DFT results

tetragonal Na2BaNBr (space group P4/mmm) (+2% (110) biaxial strain) was studied in PBEsol, where its DOS near EF (about ±0.2 eV) equals 0.314 states/eV per atom, its strain energy equals 3.975 meV/atom and its average in-plane stress (tensile positive) equals 1.286 GPa.
tetragonal Mg2SnZnO4 (space group I4mm) was studied in PBEsol, where its CBM effective mass equals 0.31 m_e.
Within r2SCAN, RbOs2O6 β-pyrochlore (-2.25% (001) biaxial strain) is found to have a DOS near EF (about ±0.4 eV) of 0.566 states/eV per atom.
As measured, PtAl2 (Fm-3m) has a volume of 17.20 Å³/atom (diffraction). Within WC, fluorite-type PtAl2 (space group Fm-3m) is found to have a volume per atom of 17.5 Å³/atom.